Relaxed structures from a DFT study of interstitial Mn in Ga2O3 (R-3c)

They can include metastable forms and reference structures, such as a clean host or a free molecule. Learned potentials proposed many of the starting structures, and made any amorphous part.

A periodic cell (Ga32MnO48, charge +1, net moment 4 μB), relaxed in HSE06 with forces of up to 0.17 eV/Å left:
81
Lattice="-4.9855 -8.6352 0 -9.971 0 0 -4.9855 -2.8784 -8.9624" pbc="T T T"
Ga -9.975 -8.646 -8.689
Ga -12.469 -4.31 -8.689
Ga -7.467 -4.319 -8.689
Ga -14.956 -8.634 -8.356
O -8.993 -10.081 -7.863
O -9.192 -7.068 -7.915
O -11.496 -5.777 -7.916
O -14.202 -4.441 -7.862
O -9.223 -4.424 -7.914
O -6.717 -2.748 -7.862
O -13.955 -10.083 -7.808
O -16.71 -8.777 -7.807
O -11.685 -8.754 -7.811
O -14.202 -7.044 -7.807
O -6.515 -5.746 -7.812
O -11.709 -2.771 -7.812
Ga -12.454 -7.179 -7.012
Ga -7.498 -7.199 -7.013
Ga -9.959 -2.895 -7.013
Ga -4.985 -2.879 -7.042
Ga -9.971 -5.757 -6.693
Ga -17.449 -10.104 -6.426
Ga -12.438 -10.062 -6.426
Ga -14.98 -5.744 -6.426
O -8.217 -8.526 -5.655
O -13.242 -5.897 -5.655
O -8.453 -2.855 -5.654
O -15.703 -10.209 -5.601
O -10.715 -10.21 -5.617
O -13.222 -8.501 -5.601
O -15.942 -7.204 -5.6
O -10.903 -7.176 -5.623
O -8.276 -5.858 -5.627
O -10.733 -4.245 -5.627
O -5.744 -4.18 -5.617
O -13.452 -2.888 -5.616
Ga -9.93 -8.678 -4.813
Ga -14.956 -8.636 -4.765
Ga -12.519 -4.333 -4.814
Ga -7.461 -4.264 -4.814
Ga -12.535 -7.24 -4.184
Ga -7.404 -7.238 -4.184
Mn -9.968 -5.756 -4.179
Ga -4.985 -2.879 -4.194
Ga -9.971 -2.793 -4.183
O -6.474 -8.675 -3.366
O -11.476 -8.615 -3.373
O -9.128 -7.477 -3.437
O -14.243 -7.325 -3.364
O -11.883 -5.623 -3.439
O -6.743 -5.632 -3.372
O -4.048 -4.306 -3.367
O -8.9 -4.168 -3.439
O -11.69 -3.022 -3.372
O -6.689 -2.975 -3.366
O -4.217 -1.353 -3.366
O -9.193 -1.27 -3.364
Ga -5.002 -5.754 -2.551
Ga -2.486 -1.458 -2.551
Ga -7.465 -1.427 -2.55
Ga -9.952 -8.665 -1.986
Ga -9.97 -5.762 -1.975
Ga -12.494 -4.324 -1.987
Ga -7.465 -4.29 -1.986
Ga -14.956 -8.637 -1.934
O -5.742 -4.46 -1.153
O -3.24 -2.749 -1.152
O -5.974 -1.437 -1.151
O -13.216 -8.765 -1.125
O -8.227 -8.756 -1.135
O -5.747 -7.069 -1.125
O -13.437 -5.771 -1.134
O -8.249 -2.753 -1.135
O -10.95 -1.445 -1.124
O -10.712 -7.171 -0.996
O -8.38 -5.696 -0.993
O -10.819 -4.417 -0.993
Ga -4.984 -2.882 -0.44
Ga -12.488 -7.208 -0.283
Ga -7.457 -7.215 -0.283
Ga -9.966 -2.854 -0.283

A periodic cell (Ga32MnO48, charge +1, net moment 4 μB), relaxed in DD-RSH-CAM with forces of up to 0.11 eV/Å left:
81
Lattice="-4.9855 -8.6352 0 -9.971 0 0 -4.9855 -2.8784 -8.9624" pbc="T T T"
Ga -9.974 -8.646 -8.691
Ga -12.47 -4.311 -8.691
Ga -7.468 -4.317 -8.691
Ga -14.956 -8.634 -8.35
O -8.989 -10.082 -7.864
O -9.192 -7.07 -7.915
O -11.498 -5.776 -7.915
O -14.205 -4.443 -7.863
O -9.221 -4.423 -7.913
O -6.716 -2.745 -7.863
O -13.952 -10.079 -7.8
O -16.709 -8.782 -7.798
O -11.683 -8.752 -7.807
O -14.207 -7.042 -7.798
O -6.518 -5.745 -7.809
O -11.708 -2.774 -7.808
Ga -12.456 -7.175 -7.009
Ga -7.5 -7.202 -7.009
Ga -9.955 -2.894 -7.009
Ga -4.985 -2.879 -7.04
Ga -9.971 -5.757 -6.725
Ga -17.446 -10.107 -6.429
Ga -12.437 -10.058 -6.428
Ga -14.984 -5.745 -6.429
O -8.214 -8.53 -5.659
O -13.247 -5.897 -5.659
O -8.451 -2.851 -5.657
O -15.7 -10.214 -5.597
O -10.713 -10.211 -5.618
O -13.22 -8.496 -5.597
O -15.948 -7.204 -5.597
O -10.898 -7.164 -5.619
O -8.289 -5.86 -5.622
O -10.726 -4.256 -5.622
O -5.744 -4.178 -5.618
O -13.454 -2.889 -5.617
Ga -9.924 -8.683 -4.812
Ga -14.956 -8.636 -4.759
Ga -12.527 -4.336 -4.813
Ga -7.459 -4.255 -4.813
Ga -12.541 -7.241 -4.186
Ga -7.4 -7.242 -4.186
Mn -9.97 -5.756 -4.205
Ga -4.985 -2.879 -4.197
Ga -9.969 -2.788 -4.185
O -9.123 -7.494 -3.452
O -11.901 -5.619 -3.455
O -8.888 -4.156 -3.455
O -6.47 -8.676 -3.364
O -11.477 -8.614 -3.371
O -14.247 -7.327 -3.362
O -6.743 -5.633 -3.371
O -4.052 -4.305 -3.367
O -11.689 -3.022 -3.37
O -6.686 -2.972 -3.367
O -4.216 -1.357 -3.367
O -9.193 -1.265 -3.362
Ga -5.002 -5.754 -2.548
Ga -2.486 -1.457 -2.547
Ga -7.466 -1.426 -2.547
Ga -9.951 -8.659 -1.994
Ga -9.968 -5.763 -1.959
Ga -12.489 -4.328 -1.994
Ga -7.47 -4.292 -1.994
Ga -14.956 -8.637 -1.935
O -5.743 -4.459 -1.157
O -3.24 -2.752 -1.157
O -5.971 -1.436 -1.155
O -13.215 -8.768 -1.12
O -8.227 -8.758 -1.134
O -5.744 -7.068 -1.121
O -13.438 -5.77 -1.133
O -8.247 -2.754 -1.134
O -10.952 -1.444 -1.12
O -10.71 -7.168 -0.984
O -8.383 -5.696 -0.981
O -10.817 -4.42 -0.981
Ga -4.984 -2.882 -0.465
Ga -12.488 -7.21 -0.275
Ga -7.454 -7.214 -0.275
Ga -9.968 -2.852 -0.275

A periodic cell (Ga32MnO48, charge +1, atomic moments summing to 3.8 μB), relaxed in r2SCAN with forces of up to 0.27 eV/Å left:
81
Lattice="-4.9855 -8.6352 0 -9.971 0 0 -4.9855 -2.8784 -8.9624" pbc="T T T"
Ga -9.976 -8.647 -8.694
Ga -12.469 -4.309 -8.693
Ga -7.467 -4.318 -8.693
Ga -14.954 -8.634 -8.371
O -8.993 -10.08 -7.862
O -9.192 -7.069 -7.916
O -11.497 -5.777 -7.916
O -14.201 -4.44 -7.861
O -9.223 -4.424 -7.915
O -6.716 -2.75 -7.86
O -13.952 -10.087 -7.811
O -16.714 -8.778 -7.811
O -11.684 -8.757 -7.812
O -14.2 -7.039 -7.81
O -6.514 -5.743 -7.813
O -11.711 -2.771 -7.812
Ga -12.453 -7.181 -7.012
Ga -7.497 -7.196 -7.013
Ga -9.959 -2.896 -7.011
Ga -4.984 -2.878 -7.039
Ga -9.969 -5.756 -6.685
Ga -17.448 -10.101 -6.43
Ga -12.438 -10.064 -6.43
Ga -14.976 -5.742 -6.431
O -8.218 -8.521 -5.653
O -13.238 -5.897 -5.653
O -8.455 -2.858 -5.651
O -15.704 -10.209 -5.605
O -10.716 -10.213 -5.616
O -13.222 -8.503 -5.605
O -15.941 -7.201 -5.604
O -10.906 -7.179 -5.623
O -8.271 -5.858 -5.626
O -10.735 -4.241 -5.626
O -5.74 -4.179 -5.616
O -13.453 -2.884 -5.615
Ga -9.933 -8.679 -4.808
Ga -14.956 -8.636 -4.767
Ga -12.518 -4.33 -4.809
Ga -7.457 -4.265 -4.809
Ga -12.533 -7.24 -4.189
Ga -7.404 -7.235 -4.187
Mn -9.969 -5.756 -4.181
Ga -4.984 -2.879 -4.197
Ga -9.972 -2.796 -4.187
O -6.475 -8.675 -3.368
O -11.474 -8.616 -3.373
O -9.13 -7.471 -3.428
O -14.244 -7.325 -3.367
O -11.877 -5.625 -3.43
O -6.744 -5.629 -3.373
O -4.046 -4.307 -3.366
O -8.905 -4.175 -3.431
O -11.692 -3.024 -3.372
O -6.691 -2.976 -3.365
O -4.218 -1.352 -3.364
O -9.193 -1.271 -3.366
Ga -5.002 -5.755 -2.547
Ga -2.485 -1.458 -2.546
Ga -7.467 -1.426 -2.547
Ga -9.953 -8.664 -1.985
Ga -9.97 -5.762 -1.985
Ga -12.493 -4.325 -1.987
Ga -7.467 -4.292 -1.987
Ga -14.957 -8.637 -1.94
O -5.743 -4.463 -1.151
O -13.216 -8.765 -1.127
O -8.226 -8.757 -1.136
O -5.748 -7.07 -1.128
O -13.439 -5.773 -1.135
O -8.25 -2.752 -1.136
O -3.238 -2.749 -1.15
O -10.95 -1.445 -1.126
O -5.976 -1.436 -1.149
O -10.71 -7.173 -0.992
O -8.38 -5.693 -0.99
O -10.823 -4.417 -0.99
Ga -4.986 -2.883 -0.431
Ga -12.488 -7.208 -0.279
Ga -7.458 -7.216 -0.28
Ga -9.967 -2.854 -0.279
